{"formula": "Cd5SSe4", "sg": "I4/mmm", "xc": "DFT-HSE06", "computed band gap [eV]": 0.42}
{"formula": "intermetallic InGa2", "sg": "R-3m", "xc": "LDA+SOC", "computed band gap [eV]": 0.00}
{"formula": "Y3HfZr2P6 (yttrium hafnium zirconium phosphide)", "sg": "C2/m", "xc": "DFT-PBEsol", "longitudinal speed of sound in a polycrystal [km/s]": 6.118, "transverse speed of sound in a polycrystal [km/s]": 3.542, "elastic Debye temperature [K]": 434.1}
{"formula": "WGe2 (tungsten germanide)", "sg": "I4/mmm", "xc": "DFT-HSE06", "remark": "without LO-TO splitting", "top optical phonon [cm⁻¹]": 283}
{"formula": "BiGaF6 (bismuth gallium fluoride)", "sg": "R-3", "case": "-0.5% biaxial strain in the (11-20) plane", "xc": "DFT-r2SCAN", "energy relative to the unstrained cell [meV/atom]": 0.157, "mean in-plane stress, positive in tension [GPa]": -0.331}
{"formula": "intermetallic IrAg2Cu3", "sg": "P2/m", "xc": "DFT-HSE06", "computed band gap [eV]": 0.00}
{"formula": "Hf3NbN3 (hafnium niobium nitride)", "sg": "R3m", "xc": "SevenNet-0 (machine-learned potential)", "volume [Å³ per atom]": 13.2}
{"formula": "Ta2In", "sg": "I4/mmm", "case": "on the lattice of V2In", "xc": "DFT-PBEsol", "density of states within about 0.2 eV of the Fermi level [states/eV per atom]": 0.629, "mean Fermi velocity [10⁵ m/s]": 4.184}
{"formula": "tetragonal perovskite KNbO3", "case": "+2% uniaxial strain along [001]", "xc": "DFT-HSE06", "computed smallest direct gap [eV]": 3.957}
{"formula": "Sr6Bi3IBr2", "sg": "C2/m", "xc": "MACE-MPA-0 (machine-learned potential)", "remark": "without LO-TO splitting", "top optical phonon [cm⁻¹]": 121}
{"formula": "GaAl5P5As", "sg": "Cm", "xc": "DFT-r2SCAN", "volume [Å³ per atom]": 20.9}
{"formula": "tetragonal antiperovskite Li2HOCl", "xc": "rVV10", "computed smallest direct gap [eV]": 5.182}
{"formula": "Ti2NiB2 (titanium nickel boride)", "sg": "P4/mbm", "xc": "TPSS", "volume [Å³ per atom]": 10.3}
{"formula": "TiVWSi6 (titanium vanadium tungsten silicide)", "sg": "Fmm2", "xc": "PET-MAD-S 1.6 (machine-learned potential)", "lowest optical phonon at the zone centre (negative if imaginary) [cm⁻¹]": 137.6}
{"formula": "RbMgAs (rubidium magnesium arsenide)", "sg": "P4/nmm", "xc": "PET-OMat-S (machine-learned potential)", "shear modulus (Hill average) [GPa]": 15.29, "Young's modulus (Hill average) [GPa]": 37.27, "elastic constant C11 [GPa]": 56.10, "elastic constant C12 [GPa]": 9.85, "elastic constant C13 [GPa]": 12.47, "elastic constant C33 [GPa]": 26.94}
{"formula": "BaB2ZrS3O3", "sg": "P1", "xc": "DFT-r2SCAN", "lowest optical phonon at the zone centre (negative if imaginary) [cm⁻¹]": 83.20, "mean electronic relative permittivity": 4.546, "long-wavelength refractive index (mean over directions)": 2.132}
{"formula": "Cu5Al", "sg": "P-62m", "xc": "DFT-r2SCAN", "volume [Å³ per atom]": 11.8}
{"formula": "Sc6CoO12", "sg": "R-3", "xc": "SevenNet-l3i5 (machine-learned potential)", "lowest optical phonon at the zone centre (negative if imaginary) [cm⁻¹]": -224.9}
{"formula": "BiSeI", "sg": "C2/m", "case": "on the lattice of BiSI", "experiment": "BiSeI (Pnma): highest zone-centre phonon 181 cm⁻¹ (film, Raman)", "xc": "rVV10", "remark": "without LO-TO splitting", "top optical phonon [cm⁻¹]": 178}
{"formula": "Y2AgC", "sg": "R-3m", "xc": "DFT-r2SCAN", "computed band gap [eV]": 0.00}
{"formula": "B20 NiSi", "sg": "P213", "case": "-1.2% uniaxial strain along [111]", "experiment": "NiSi (Pnma): highest zone-centre phonon 398 cm⁻¹ (film, Raman scattering at room temperature)", "xc": "PET-OMat-S (machine-learned potential)", "remark": "without LO-TO splitting", "top optical phonon [cm⁻¹]": 376}
{"formula": "RbSrCO3F", "sg": "P-6m2", "case": "+2% biaxial strain in the (10-10) plane, other dimensions held", "xc": "r²SCAN+D3(BJ)-ATM", "lowest optical phonon at the zone centre (negative if imaginary) [cm⁻¹]": 80.80, "mean electronic relative permittivity": 2.282, "long-wavelength refractive index (mean over directions)": 1.511}
{"formula": "MgSnO3", "sg": "P21/m", "case": "-1.6% uniaxial strain along [010]", "xc": "DFT-PBEsol", "energy relative to the unstrained cell [meV/atom]": 2.231, "uniaxial stress, positive in tension [GPa]": -3.419}
{"formula": "MgPb2SnSe4 (magnesium lead tin selenide)", "sg": "C2/m", "xc": "DFT-r2SCAN", "mean electron mass [electron masses]": 0.23}
{"formula": "WNbSiGe", "sg": "Pmm2", "xc": "DFT-PBEsol", "remark": "without LO-TO splitting", "top optical phonon [cm⁻¹]": 405}
{"formula": "Zr6GaZn", "sg": "P-6m2", "xc": "LAK", "remark": "doubtful: it includes the strain energy of another functional's geometry", "energy of formation [eV per atom]": -0.16}
{"formula": "NaTlO2 (sodium thallium oxide)", "sg": "R3m", "xc": "SOGGA", "remark": "doubtful", "static permittivity": 14.2}
{"formula": "Ac4Se3STe2", "sg": "Cm", "case": "+0.5% uniaxial strain along [010]", "xc": "DFT-PBEsol", "computed smallest direct gap [eV]": 2.206}
{"formula": "GeInSbSe", "sg": "P3m1", "xc": "DFT (LDA)", "bulk modulus [GPa]": 35}
{"formula": "In4GaBAs6", "sg": "C222", "xc": "DFT-r2SCAN", "lowest optical phonon at the zone centre (negative if imaginary) [cm⁻¹]": 51.11, "mean lattice thermal conductivity at 300 K [W/(m K)]": 10.09, "mean lattice thermal conductivity at 300 K with a single isotope of each element [W/(m K)]": 10.14}
{"formula": "A15 Fe", "sg": "Pm-3n", "xc": "DFT-HSE06", "remark": "without LO-TO splitting", "top optical phonon [cm⁻¹]": 376}
{"formula": "Be2CuAlTe4 (beryllium copper aluminum telluride)", "sg": "I-42m", "xc": "DFT-r2SCAN", "volume [Å³ per atom]": 25.0}